Computed values

lithium silver antimonide Li2AgSb (space group F-43m, cubic)
functional: GGA-PBE
volume: 18 Å³ per atom
expt.: volume 17.83 Å³/atom (diffraction)

Sn2Si4C3Ge3 (space group P3m1, trigonal)
functional: LDA
volume: 17 Å³ per atom